Calculated properties

According to r²SCAN, orthorhombic NiGe4 [Pmm2] has a magnetic moment of 0.00 μB/atom.
In the lab, Ge2ON2 (Cmc21) shows a volume of 13.68 Å³/atom (diffraction). At the r²SCAN level, orthorhombic Ge2ON2 [Pnnm] shows a volume of 14.1 Å³/atom.